compound; space group; system; method; average volume per atom [Å³/atom]; expt.
TiO2 (titanium(IV) oxide); R3; -; r²SCANh; 9.3; TiO2 (P42/mnm): volume 10.40 Å³/atom (diffraction)
BiCs2RbTe3; Pnma; -; r²SCAN+rVV10; 49.8; -
ZnSi8S; R3m; -; DFT (r2SCAN); 20.2; -
TiFe3Co8Si4; Pm-3m; -; DFT (r2SCAN); 11.1; -
Al3C3Ca; P63/mmc; -; DFT (r2SCAN); 12.6; -
B2F4 (tetrafluorodiborane); P21/c; -; HSE06+D3; 14.0; volume 14.07 Å³/atom (diffraction)
Ca4SnO5; I4/m; -; r²SCAN+rVV10; 14.2; -
Sm2GeO5; P21/c; -; DFT (r2SCAN); 13.9; -
Cs2N4ReY; P21/m; -; DFT (r2SCAN); 21.4; -
O1-CoO2; P-3m1; -; r²SCAN+U+rVV10; 9.8; CoO2 (Cm): volume 10.12 Å³/atom (diffraction)
Hf3O8Pb; Pmmm; -; hybrid DFT (HSE06); 12.9; -
LiScSe2; I41/amd; no spin; DFT (r2SCAN); 20.5; -
In2O6SnSr; R3; -; hybrid DFT (HSE06); 13.2; -
Nb2PdTe6; C2/m; -; r²SCAN+rVV10; 27.3; -
Y2Si2O7 (YDS); P21/m; -; DFT (r2SCAN); 12.8; volume 12.79 Å³/atom (diffraction)
F2GeO; Pna21; -; hybrid DFT (HSE06); 17.3; -
CrGeAsO6; P42nm; -; r²SCAN+U; 9.4; -
Al15Co17; Fm-3m; -; DFT (r2SCAN); 11.3; -
Cs2Se4Zn3; Ibam; -; hybrid DFT (HSE06); 29.5; -
Mg2O3V; Immm; -; r²SCAN+U; 9.6; -
Os2Y; Fd-3m; -; DFT (r2SCAN); 17.9; -
Ga6MgO12Si; R-3; -; DFT (r2SCAN); 9.7; -
orthorhombic distrontium silicide; -; -; DFT (r2SCAN); 33.4; volume 33.35 Å³/atom (diffraction)
Bi4Nb14O13Ta6; P4/mmm; -; DFT (r2SCAN); 15.1; -
Nb3SiO6F6; Im-3m; -; DFT (r2SCAN); 14.2; -
MgWOF5; P4; -; r²SCAN+U; 14.3; -
BaF6Te; Cm; -; DFT (r2SCAN); 15.6; BaF6Te (Fdd2): volume 16.11 Å³/atom (diffraction)
PtSbSe; P213; -; DFT (LDA); 20.7; -
α-neodymium metaborate; -; -; DFT (PBEsol); 10.1; volume 10.36 Å³/atom (diffraction)
CsMgF3 (caesium magnesium fluoride); R-3m; -; hybrid DFT (HSE06); 16.5; -
Ba2Ge3Hf2O12; P21; -; DFT (r2SCAN); 14.8; -
SbOF (antimony(III) oxide fluoride); P21/c; -; r²SCAN+rVV10; 15.9; SbOF (Pnma): volume 16.62 Å³/atom (diffraction)